Crystal & Symmetry & System & measured & Method & Remark & Result \\
\hline
scheelite-type PbWO4 & I41/a & - & formation enthalpy = -1121 kJ/mol (298 K, Kubaschewski's thermochemical tables) & HSE06 & doubtful: it includes the strain energy of another functional's geometry & E$_{form}$ -1.9 eV/atom \\
monoclinic ordered K$_{0.4}$Na$_{0.6}$Br & C2/m & - & - & WC & doubtful & hole conductivity effective mass (directional harmonic mean) 1.278 mₑ \\
hexagonal Ti$_{6}$NiBi$_{2}$ & P$\bar{6}$2m & - & - & PET-OMat-S (machine-learned potential) & - & volume per atom 19 A^3/atom \\
tetragonal Fe$_{6}$TlSn & P4/mmm & - & - & r²SCAN & doubtful: it includes the strain energy of another functional's geometry & E$_{form}$ 0.3 eV/atom \\
orthorhombic Pt$_{5}$Ni$_{3}$ & Cmmm & - & - & MACE-MPA-0 (machine-learned potential) & - & bulk modulus 230 GPa \\
ω-titanium & - & - & - & OFR2 & - & mean density of states in a window of roughly ±0.2 eV centred on E$_{F}$ 0.893 states/eV per atom; mean Fermi speed 2.105 10⁵ m/s \\
tetragonal Eu$_{2}$Au$_{4}$AgSn$_{3}$ & P$\bar{4}$m2 & - & - & HSE06 & - & mean density of states in a window of roughly ±0.2 eV centred on E$_{F}$ 0.305 states/eV per atom; spin polarisation in the vicinity of the Fermi level 0.34 %; max. atomic spin moment m$_{s}$ 7.007 μB \\
orthorhombic zirconium monosilicide & Cmmm & cell parameters taken from TiSi & - & r²SCAN & - & transverse elastic wave velocity in the polycrystal 3.953 km/s; elastic Debye temperature θ$_{D}$ 541.4 K \\
ScPdNS & P4/mmm & - & - & r²SCAN & - & spectral reflectance at 589 nm 50.10 %; optical constant n at 589 nm 1.364; extinction coefficient k at 589 nm 2.312; optical constant n at 193 nm 1.788; extinction coefficient k at 193 nm 1.768 \\
Mg2BiPO6 & Cmcm & - & - & HSE06 & - & E$_{form}$ -2.4 eV/atom \\
Tl2ZnF4 & I4/mmm & - & - & GLLB-SC & - & calculated direct band gap 6.501 eV \\
beta-MoGe2 & I4/mmm & -1.5% uniaxial strain along [100] & unstrained MoGe2 (phase not stated): band gap = 0 eV (metallic, no gap) & PBEsol & - & calculated band gap E$_{g}$ 0.0 eV \\